With optB88-vdW, we obtain for Mg4 N4 V1 in P-43m ((110)-plane biaxial strain: -2.4%) a DOS within ~0.2 eV of EF of 0.311 states/eV per atom, a near-EF spin polarization of 99.85 % and a maximum spin magnetic moment on a single atom of 0.969 Bohr magnetons. Calculations on Mo1 Se2 Te2 Ti1 in P3m1 with LDA yield a DOS within ~0.2 eV of EF of 0.406 states/eV per atom. With LDA, we obtain for WZrS3Se in P3m1 (remark: doubtful) a DOS within ~0.2 eV of EF of 0.243 states/eV per atom. With SCAN, we obtain for C5 Si4 Ta1 in R3m a DOS within ~0.2 eV of EF of 0.239 states/eV per atom. With r²SCAN, we obtain for Hf1 N2 Zr1 in Pmma ((010)-plane biaxial strain: -3.6%) a DOS within ~0.2 eV of EF of 0.214 states/eV per atom, an energy relative to the unstrained structure of 61.83 meV/atom and a mean biaxial stress (tension positive) of -24.33 GPa. Calculations on a free-standing 2D crystal of Hf3 Te8 Ti1 with GGA-PBEsol (remark: doubtful) yield a DOS within ~0.2 eV of EF of 0.300 states/eV per atom. With GGA-PBEsol, we obtain for RuNi2Si6 in P-3m1 (on the lattice of RuMo2Si6) a DOS within ~0.2 eV of EF of 0.624 states/eV per atom. Calculations on CuFe in P-6m2 with SCAN yield a DOS within ~0.2 eV of EF of 0.610 states/eV per atom, a mean Fermi velocity ⟨vF⟩ of 4.618 10⁵ m/s, a near-EF spin polarization of -51.26 % and a maximum spin magnetic moment on a single atom of 2.768 Bohr magnetons. In experiments on Fe0.5Cu0.5 (alloy, Fm-3m), the ordered moment is 2.35 μB (for Fe, low-temperature saturation magnetization). With GGA-PBE, we obtain for Ge1 Si2 Ti2 Zr1 in Cmmm a DOS within ~0.2 eV of EF of 0.569 states/eV per atom. With WC, we obtain for bcc molybdenum a DOS within ~0.2 eV of EF of 0.623 states/eV per atom and a mean Fermi velocity ⟨vF⟩ of 8.039 10⁵ m/s. With rSCAN, we obtain for Ti2CN in Pmm2 a DOS within ~0.2 eV of EF of 0.655 states/eV per atom and a mean Fermi velocity ⟨vF⟩ of 2.503 10⁵ m/s. With GGA-PBEsol, we obtain for dicalcium cuprate (Ca2CuO3) in Immm (+1.2% shear, axes [001] and [100]) a DOS within ~0.2 eV of EF of 0.117 states/eV per atom, an energy relative to the unstrained structure of 0.266 meV/atom and a shear stress τ of 0.574 GPa. With GGA-PBE, we obtain for As2 Sc1 V1 in R-3m a DOS within ~0.2 eV of EF of 0.952 states/eV per atom, a mean Fermi velocity ⟨vF⟩ of 2.044 10⁵ m/s, a near-EF spin polarization of 75.21 % and a maximum spin magnetic moment on a single atom of 1.544 Bohr magnetons. Calculations on ZrAl2Sn in Pmm2 with r²SCAN+rVV10 yield a DOS within ~0.2 eV of EF of 0.381 states/eV per atom. With LAK, we obtain for Ge1 Pt2 Si1 in P4/mmm a DOS within ~0.2 eV of EF of 0.465 states/eV per atom and a mean Fermi velocity ⟨vF⟩ of 6.547 10⁵ m/s. Calculations on Co1 Ni1 Pt2 Si2 in R3m (3 GPa) with GGA-PBEsol yield a DOS within ~0.2 eV of EF of 0.653 states/eV per atom.